First-principles data

Formula, Symmetry, Case, Functional, Formation energy from the elements [eV/atom], observed
rock-salt ScP, Fm-3m, -, GGA-PBE, -1.52, "formation enthalpy = -343 kJ/mol, or -1.78 eV/atom (298 K, Knudsen effusion at 1767-2209 K)"
RbPH2, P21/m, -, r2SCAN meta-GGA, -0.35, -
Cd(OH)2, Cmc21, -, r²SCAN+rVV10, -1.17, "Cd(OH)2 (P-3m1): formation enthalpy = -560.7 kJ/mol (298 K, precipitate)"
CuSiO3, C2/c, -, rev-vdW-DF2, -1.88, -
NbVCo2Si2, Pmn21, -, GGA-PBEsol, -0.72, -
PaO2I, Cmcm, -, r²SCAN+rVV10, -3.11, -
LaFeGe3, I4mm, no spin, r2SCAN meta-GGA, -0.42, -
half-Heusler TiPtGe, F-43m, -, PBE0, -1.06, -
MnSn2O6, P42/mnm, -, r2SCAN meta-GGA, -1.87, -
PdSi2S5, Cm, -, optB86b-vdW, -0.58, -
scheelite-type LiHoF4, -, -, r²SCAN+rVV10, -4.14, -
FeGaF6, P21/c, -, r2SCAN meta-GGA, -2.76, -
Rb2GdGaSi4O12, C2/c, -, r2SCAN meta-GGA, -2.94, -
K2LiVSe4, Fddd, -, GGA-PBE, -1.07, -
K2CuNbS4, Fddd, -, r2SCAN meta-GGA, -1.25, -
ThCo2, P6/mmm, -, r2SCAN meta-GGA, -0.08, -
CePt, Cmcm, -, GGA-PBE, -1.06, "formation enthalpy = -207.6 kJ/mol, or -1.076 eV/atom (298 K, high temperature calorimetry)"
Rb2NaMnF6, I4/mmm, -, r²SCAN+U+rVV10, -3.04, -
CsCoO2, Ima2, -, r²SCAN+U, -1.37, -
CoCl2·2H2O, C2/m, -, r²SCAN+U+rVV10, -1.09, formation enthalpy = -220.6 kcal/mol for CoCl2(H2O)2 (298.15 K)
TlReSe2, R3, -, r²SCAN+rVV10, -0.34, -
SnH4, I-43m, -, rev-vdW-DF2, 0.27, -
CsI2Br, Pmn21, -, HSE06 hybrid DFT, -0.99, -
MnVSiO5, Cc, -, r²SCAN+U, -2.57, -
NaBH4, R3, -, r2SCAN meta-GGA, -0.36, NaBH4 (Fm-3m): formation enthalpy = -0.3167 eV/atom (298 K)
Rb3Li2Mn3O8, C2/m, -, r²SCAN+U, -1.78, -
Rb2Pd7As4, R-3m, -, GGA-PBEsol, -0.39, -
Bi2ZnO6, P42/mnm, -, r2SCAN meta-GGA, -1.05, -
Zr2GeTe2, R-3m, -, GGA-PBE, -0.85, -
PbCeBr6, P-31c, -, r²SCAN+rVV10, -1.46, -
LiCu5Si2, P21/m, -, r2SCAN meta-GGA, -0.12, -
Na10Hg2O7, C2, -, r2SCAN meta-GGA, -1.19, -